formula	symmetry	system	theory	remark	result	expt.
C5Si4Ti	#119	-	mBEEF	-	cell volume per atom 11 Å³ per atom	-
Ca2CuGa	#225	-	DFT-PBEsol	-	formation energy from the elements -0.2 eV/atom	-
NbNi2	#63	-	BEEF-vdW	doubtful: it includes the strain energy of another functional's geometry	formation energy from the elements -0.2 eV/atom	-
Zn2CoNi	C2/m	-	DFT (r2SCAN)	-	net spin moment 0.5 Bohr magnetons per atom	-
Cd2Mg2STe3	#25	-	rVV10+SOC	without LO-TO splitting	highest optical phonon frequency at Γ 321 1/cm	-
AgAlCsF6	#5	-	optB88-vdW	doubtful: it includes the strain energy of another functional's geometry	formation energy from the elements -2.8 eV/atom	-
Hf5Cr	P4/mmm	-	DFT-PBEsol	-	transverse wave speed cT in a polycrystalline solid 1.803 km s⁻¹; Debye temperature (elastic) 223.1 K	-
Au2Pd2Sn	#139	-	PET-OMAD-S (machine-learned potential)	without LO-TO splitting	highest optical phonon frequency at Γ 166 1/cm	-
MgCd2ZnO4	Imma	-	HISS+SOC	-	calculated smallest direct gap 2.863 eV	-
As2BaNiZn	#119	-	rSCAN	-	N(E) within ~0.2 eV of EF 0.594 states/eV per atom	-
GaNaSe2	#122	-	DD-r2SCANH	-	calculated VBM–CBM gap 3.5 eV	-
HfPt2S10Ta2	#12	+0.75% equibiaxial strain in (100)	DFT (r2SCAN)	-	calculated VBM–CBM gap 0.0 eV	-
Ta2MoVC4	Pmm2	-	DFT-PBEsol	-	formation energy from the elements -0.2 eV/atom	-
GaPd2Zr	#194	-	DFT (LDA)	-	N(E) within ~0.2 eV of EF 0.597 states/eV per atom	-
InTi	#123	-	optB88-vdW	-	calculated VBM–CBM gap 0.0 eV	-
InN6ScW2	#6	-	DFT (r2SCAN)	-	ε(0) 24	-
Pb2SnS2Te	P-3m1	at 4 GPa	hybrid DFT (HSE06)	-	calculated VBM–CBM gap 0.3 eV	-
IrNbNi2Ta2	#107	-	hybrid DFT (HSE06)	-	formation energy from the elements -0.3 eV/atom	-
HfS6TiZr	#156	[11-20] axis strained uniaxially by -0.75%	rVV10	-	lowest zone-centre optic mode frequency (negative when imaginary) -83.74 1/cm	-
BVO4	I41/amd	on the lattice of BTaO4	DFT (r2SCAN)	-	average nearest-neighbor distance ⟨dNN⟩ 1.588 Å; mean distance between the vanadium site and the 8 closest atoms 2.047 Å	-
BaBiCaO6Sb	#146	-	DFT (r2SCAN)	-	lowest zone-centre optic mode frequency (negative when imaginary) 103.1 1/cm; direction-averaged optical dielectric constant 4.740; orientationally averaged refractive index in the long-wavelength limit 2.177; double refraction (ne − no) -0.083	-
BaLi2Se2SnTe2	#42	keeping the Li2SrSnTe2Se2 lattice	hybrid DFT (HSE06)	-	calculated smallest direct gap 1.741 eV	-
As2Cu2PbSr	#164	-	MN12-SX	-	N(E) within ~0.2 eV of EF 0.088 states/eV per atom	-
D019 Co3W	#194	[0001] axis strained uniaxially by -2%	DFT (r2SCAN)	-	cell volume per atom 11 Å³ per atom	unstrained Co3W (P63/mmc): volume = 11.69 Å³/atom (diffraction)
CGaOY	#166	-	DFT (r2SCAN)	-	cell volume per atom 14 Å³ per atom	-
NbO4Y	#216	-	vdW-DF3-opt1	without LO-TO splitting	highest optical phonon frequency at Γ 947 1/cm	NbO4Y (M fergusonite (monoclinic), C2/c): highest zone-centre phonon = 832 cm⁻¹ (Raman-active modes only, Raman spectroscopy)
TiSe2	Fd-3m	on the lattice of TiS2	MS0	-	N(E) within ~0.4 eV of EF 0.200 states/eV per atom	-
Au3In8Ni	#221	-	vdW-DF-cx	doubtful	alloy formation enthalpy from the Fm-3m parent compounds AuIn2 and NiIn2 3.942 meV/atom	-
AlLaPd2	#166	-	DFT (r2SCAN)	-	N(E) within ~0.2 eV of EF 0.556 states/eV per atom; Fermi velocity averaged over the Fermi surface 5.398 10⁵ m/s	-
B1 SeZn	-	-	mBEEF	-	cell volume per atom 19 Å³ per atom	SeZn (F-43m): volume = 22.55 Å³/atom (diffraction)
chalcopyrite As2SnZn	-	+0.5% equibiaxial strain in (001)	DFT (LDA)	without LO-TO splitting	highest optical phonon frequency at Γ 249 1/cm	-
Ga3B3As4Sb2	P3m1	-	HISS+SOC	-	calculated VBM–CBM gap 0.0 eV	-